DFT results

crystal & symmetry & case & theory & result & observed \\
\hline
In$_3$P$_2$As & I$\bar{4}$m2 & - & DFT-PBEsol & C$_{33}$ 88.83 GPa; C$_{44}$ 40.28 GPa; polycrystalline Poisson's ratio ν (Hill average) 0.292; Vickers hardness (empirical model) 4.581 GPa; isotropic aggregate V$_P$ 4.516 km/s; S-wave velocity of the polycrystalline material 2.447 km/s & - \\
wurtzite boron nitride & - & - & DFT-PBEsol & C$_{33}$ 1052 GPa; C$_{44}$ 333.0 GPa; polycrystalline Poisson's ratio ν (Hill average) 0.123; Vickers hardness (empirical model) 58.82 GPa; isotropic aggregate V$_P$ 16.09 km/s; S-wave velocity of the polycrystalline material 10.55 km/s & Knoop hardness 3400 kgf/mm², or 33.34 GPa (wurtzite), longitudinal speed of sound 16000 m/s (wurtzite, orientational average, inelastic X-ray scattering), transverse speed of sound 11450 m/s, or 11.45 km/s (wurtzite, orientational average, inelastic X-ray scattering); BN (F-43m): Poisson's ratio 0.12 (single crystal, dense-aggregate value from single-crystal elastic constants) \\
Ti$_3$WAl$_2$C$_2$ & P3m1 & - & DFT (r2SCAN) & C$_{33}$ 315.0 GPa; C$_{44}$ 136.6 GPa; polycrystalline Poisson's ratio ν (Hill average) 0.191; isotropic aggregate V$_P$ 7.408 km/s; S-wave velocity of the polycrystalline material 4.580 km/s; elastic-constant Debye temperature T$_D$ 630.8 K & - \\
InAlO$_3$ & R3m & +2.4% biaxial strain in the (0001) plane & DFT-PBEsol & C$_{33}$ 295.6 GPa; C$_{44}$ 103.2 GPa; strain-induced change in total energy 12.34 meV per atom; direction-averaged in-plane stress σ$_{ip}$ (positive for tension) 7.491 GPa; polycrystalline Poisson's ratio ν (Hill average) 0.297; isotropic aggregate V$_P$ 7.116 km/s & - \\
ordered Sc$_{0.5}$Ga$_{0.5}$N & P3m1 & on the lattice of ScInN2 & DFT-PBE & C$_{33}$ 144.5 GPa; C$_{44}$ 55.05 GPa; polycrystalline Poisson's ratio ν (Hill average) 0.218; isotropic aggregate V$_P$ 6.358 km/s; S-wave velocity of the polycrystalline material 3.818 km/s; elastic-constant Debye temperature T$_D$ 507.6 K & - \\
cristobalite-like boron orthophosphate & - & +1.5% biaxial strain in the (001) plane & DFT-PBEsol & C$_{33}$ 148.2 GPa; C$_{44}$ 58.20 GPa; strain-induced change in total energy 1.066 meV per atom; direction-averaged in-plane stress σ$_{ip}$ (positive for tension) 1.232 GPa; polycrystalline Poisson's ratio ν (Hill average) 0.100; isotropic aggregate V$_P$ 6.992 km/s & - \\
Hf2NbCN2 & P3m1 & - & DFT (r2SCAN) & C$_{33}$ 469.1 GPa; C$_{44}$ 205.7 GPa; ħω_p (directional average) 6.574 eV; intraband plasma energy for polarisation parallel to the basal plane 7.134 eV; ω$_p$ ∥ c 5.277 eV; ⟨ρλ⟩ (orientational average) 9.395 10⁻¹⁶ Ω m² & - \\
ilmenite CdSnO3 & R-3 & - & DFT-PBEsol & C$_{33}$ 171.4 GPa; C$_{44}$ 31.37 GPa; polycrystalline Poisson's ratio ν (Hill average) 0.358; isotropic aggregate V$_P$ 5.373 km/s; S-wave velocity of the polycrystalline material 2.529 km/s; elastic-constant Debye temperature T$_D$ 359.8 K & CdSnO3 (perovskite structure, Pnma): longitudinal speed of sound 6.33 km/s (polycrystal), transverse speed of sound 3.38 km/s (polycrystal) \\